DFT results

When Cu8Al3 (C2/m) is calculated with GGA-PBEsol, the calculated band gap is 0.00 eV. When Pt8Ga (I4/mmm) is calculated with HSE06 hybrid DFT, the calculated band gap is 0.00 eV. We ran GGA-PBEsol on SrAg2GeS4 (I222) and found that its calculated band gap is 0.29 eV. Measurements on SrAg2GeS4 (tetragonal) find a band gap of 1.73 eV. We ran HSE06 hybrid DFT on the BaCa3Pd(10-10) surface (P63/mmc) (d_slab = 14.1 Å) and found that its calculated band gap is 0.00 eV. When ThSe2Cl2 (C2/m) is calculated with HSE06+D3(BJ), the calculated band gap is 1.94 eV. When the BaSr2Cu(11-20) surface (R-3m) (d_slab = 8.7 Å) is calculated with r2SCAN meta-GGA, the calculated band gap is 0.00 eV. When CsK2AsO4 (I-42m) is calculated with HSE06 hybrid DFT, the calculated band gap is 5.24 eV. When the (10-10) surface of Nb4V2C3 (P31m) (13.7 Å film) is calculated with HSE06 hybrid DFT, the calculated band gap is 0.00 eV. We ran rSCAN on the NaAsS2(001) surface (C2/c) (d_slab = 8.2 Å) and found that its calculated band gap is 1.31 eV. Experimentally, bulk NaAsS2 (P21/c) has a band gap of 2.23 eV. When the RuCoGaGe(110) surface (F-43m) (d_slab = 10.4 Å) is calculated with HSEsol, the calculated band gap is 0.00 eV. We ran r2SCAN meta-GGA on Ag2Ga2S3O (C2) and found that its calculated band gap is 1.20 eV. When the Ba5RhAu2(100) surface (Pbam) (d_slab = 9.0 Å) is calculated with HSE06 hybrid DFT, the calculated band gap is 0.00 eV. We ran HISS on a film, in (110) orientation, of ordered Rb0.2K0.8F (~11 Å thick ({321} of the parent cubic lattice)) and found that its calculated band gap is 6.86 eV. When the (010) surface of Sc2S3 (C2/c) (21.7 Å film) is calculated with HSE06 hybrid DFT, the calculated band gap is 2.15 eV. Measurements on bulk Sc2S3 (Fddd) find a band gap of 2.78 eV. When Mg4Pt2PdIn (C2/m) is calculated with AM05, the calculated band gap is 0.00 eV. When a (010) film of SrYAuSe3 (about 8 Å thick (on the ordered crystal's own axes)) is calculated with GGA-PBEsol, the calculated band gap is 1.82 eV.